First-principles data

When MgSiN2 (R3m) (-1.5% biaxial strain in the (0001) plane) is calculated with DFT (PBE) (remark: without LO-TO splitting), the highest-frequency Γ mode without LO–TO splitting is 1045 cm⁻¹. In experiments on unstrained MgSiN2 (wurtzite-derived orthorhombic, Pna21), the highest zone-centre phonon is 1026 cm⁻¹ (powder, Raman). We ran DFT (PBE) on ordered Zr0.25Ti0.75O2 (No. 115) (under biaxial strain of -1.2% in the (001) plane) and found that its atomic volume is 12 Å³/atom. When titanium orthosilicate (No. 5) is calculated with DFT (PBEsol), the conduction-band effective mass is 2.54 m_e. We ran PET-OMat-S (machine-learned potential) on theta-tantalum(III) nitride (No. 187) (uniaxial ε_[0001] = +3.6%, ε⊥ = 0) and found that its strain energy Es is 29.43 meV per atom and its uniaxial stress σ (positive in tension) is 22.47 GPa. We ran DFT-LDA on CoSb6Te2 (No. 189) (remark: without LO-TO splitting) and found that its highest-frequency Γ mode without LO–TO splitting is 161 cm⁻¹. When Pd7Ge2Si2 (No. 156) is calculated with DFT (r2SCAN), the DOS within ~0.4 eV of EF is 0.296 states/eV per atom. When ordered Ba0.5Sr0.5Au5 (No. 191) (+0.8% axial strain in the [0001] direction) is calculated with DFT (PBEsol) (remark: doubtful: the k-mesh, or the interpolation on it, may be too coarse), the a is 5.617 Å, the c-axis length is 9.247 Å, the mean nearest-neighbor separation is 2.886 Å, the minimum first-shell distance around Au is 2.809 Å and the d_max from Au to its first coordination shell is 2.834 Å. We ran DFT (r2SCAN) on NaAlV3O8 (No. 8) and found that its max. atomic spin moment ms is 1.170 μ_B. When ordered LiInSe0.5S1.5 (No. 5) is calculated with PET-MAD-S 1.6 (machine-learned potential), the lowest zone-centre optic mode frequency (negative when imaginary) is 82.30 cm⁻¹. When Sc2InBN4 (No. 156) is calculated with DFT (PBE), the theoretical lowest direct band-gap energy E_dir is 1.032 eV. We ran DFT (PBE) on KLaPdO3 (No. 12) (under biaxial strain of -1.6% in the (010) plane) (remark: doubtful: the gap is so narrow that the bands may be inverted) and found that its reciprocal of the direction-averaged inverse hole effective mass is 3.182 m_e. When In3BN4 (Pm) is calculated with PET-MAD-S 1.6 (machine-learned potential), the formation energy is 0.0 eV/atom.